Crystal & Space group & System & Functional & Remark & Magnetic moment [μ_B/atom] & experiment \\
\hline
CsRb2V3O6 & P1 & - & PBE+U & - & 0.00 & - \\
tetragonal Na₂Mn₂PAs & P4mm & AFM stacking of FM (110) layers & DFT (PBEsol) & - & 0.00 & - \\
HfFe3 & R-3m & - & r2SCAN+rVV10 & - & 1.58 & - \\
rhombohedral CoAl & R3̄m & uniaxial strain ε = -0.75% along [112̄0] & DFT (PBE) & - & 0.32 & - \\
tetragonal NdAu₂Ge₂ & I4/mmm & at the lattice parameters of NdAu₂Si₂ & rSCAN & - & 0.66 & - \\
tetragonal Fe₆Co₆PtNi & P4mm & uniaxial strain ε = +1.5% along [100] & DFT (PBE) & - & 2.01 & - \\
tetragonal Fe₃Co₃Ga₂C & P4mm & (001) in-plane biaxial strain of -0.5% & DFT (PBEsol) & - & 0.81 & - \\
orthorhombic VMnAl₂B₂ & Amm2 & (001) in-plane biaxial strain of +1% & DFT (PBEsol) & - & 0.13 & - \\
rhombohedral ScBi₂FeO₆ & R3 & (0001) in-plane biaxial strain of +1.2% & DFT (PBEsol) & - & 0.50 & - \\
Fe2AlB2 & Cmmm & -1% biaxial strain in the (100) plane & DFT (PBE) & - & 0.51 & Fe2AlB2 (Cmmm): net moment 0.48 μB/atom (at 2 K, by magnetometry, on a single crystal) \\
Mn2P2O7 & P21/c & -0.8% biaxial strain in the (001) plane & HSE06 hybrid DFT & not the ground state & 0.91 & - \\
Fe2CoNi & P4mm & - & DFT (PBEsol) & - & 1.92 & - \\
hexagonal Fe₃TlTe₃ & P6₃/m & - & PW91 & - & 0.88 & - \\
fcc Ni & - & FM ordering & DFT (PBE) & - & 0.63 & Ni (fcc, Fm-3m): saturation moment per atom 0.6 μB \\
IrRhCo2 & R-3m & +0.75% shear strain between [0001] and [1-100] & DFT (PBE) & - & 0.90 & - \\
vacancy-ordered double perovskite Cs₂MoCl₆ & Fm3̄m & - & HSE06 hybrid DFT & - & 0.22 & - \\